- Ba3IrMn2O9 [R3m, No. 160]: rSCAN computed band gap 0.0 eV
- ordered Hf0.8Ti0.2C [R-3m, No. 166]: PBE computed band gap 0.0 eV
- InCu7O4 [C2/m, No. 12], (001)-plane biaxial strain: -2%: HSE06+D3(BJ) computed band gap 1.1 eV
- Al5InGa2Sb2As6 [Pm, No. 6]: PBE+D4 computed band gap 0.6 eV
- LaGaAl2Sb4 [Cm, No. 8]: PBE computed band gap 0.0 eV
- NiAs-type PtSn, +2% uniaxial deformation along [11-20]: WC computed band gap 0.0 eV [measured: unstrained PtSn (B8_1, P63/mmc): band gap = 0 eV (a metal, no gap)]
- ScZnAlC2 [P-4m2, No. 115], at p = 8 GPa: HSE06 computed band gap 1.4 eV
- In2Al3NP4 [Cm, No. 8], (010)-plane biaxial strain: -1%: HSE06@PBE computed band gap 1.5 eV
- Cs2Pb2Cl5Br [Cmmm, No. 65]: LDA computed band gap 1.8 eV
- ordered AlAs0.5Sb0.5 [P3m1, No. 156], +2% uniaxial deformation along [0001]: GW (G0W0@PBE) computed band gap 0.7 eV
- β-GaS [P63/mmc, No. 194], P63/mmc starting geometry: PBEsol+D3(BJ) computed band gap 1.4 eV [measured: band gap = 2.5 eV]
- B5AlN6 [R3], +2% uniaxial strain along [0001], other dimensions held: HSE06@PBE computed band gap 6.6 eV
- ThCN [C2/m, No. 12]: HSEsol computed band gap 2.3 eV
- K2ZnZrS4 [F-43m, No. 216]: LDA computed band gap 1.4 eV
- KBBF (KBe2BO3F2) [R32]: HSE06@PBE computed band gap 7.8 eV [measured: optical gap = 8.45 eV (UV absorption edge)]
- ZrTi6PtSi8 [Pm, No. 6]: LDA computed band gap 0.0 eV